crystal  symmetry  theory  result  measured
K2CsOBr  P4/mmm  DFT (r2SCAN)  energy of formation -1.51 eV/atom  -
Tl3VS4  I-43m  hybrid DFT (HSE06)  volume 27.8 Å³/atom  volume 26.41 Å³/atom (diffraction)
In4Al3NP6  R3m  DFT (r2SCAN)  lowest optical phonon at the zone centre (negative if imaginary) -95.28 cm⁻¹  -
MnCo2Pb3  Cmmm  DFT (LDA)  density of states within about 0.2 eV of the Fermi level 1.150 states/eV per atom; spin polarisation near the Fermi level -12.80 %; largest spin moment on one atom 3.087 μB  -